Calculated properties

Crystal, Symmetry, System, Method, Remark, Result, experimental value
skippenite (Bi2Se2Te), #166, "isolated sheet, 1-layer slab", PBE0@PBE, -, theoretical band gap 2.3 eV, "bulk Bi2Se2Te (alloy, R-3m): band gap = 0.25 eV (ARPES at 10-80 K)"
MgCdZn2O4, #38, -, GGA-PBE, doubtful, mean electronic relative permittivity 4.971, -
InAl2N3, #8, "point defect V_Al (q = 0) (site 2 of 4), supercell size: 36 atoms", PBEsol+D3, -, net spin moment of the cell 3 μB; largest spin moment on one atom 0.645 μB, -
α-quartz GeO2, P3221, -, HSE06@PBE, -, theoretical widest gap near the Fermi level 5.054 eV; theoretical gap between filled and empty levels 5.054 eV, "band gap = 6.6 eV (hexagonal, quartz type)"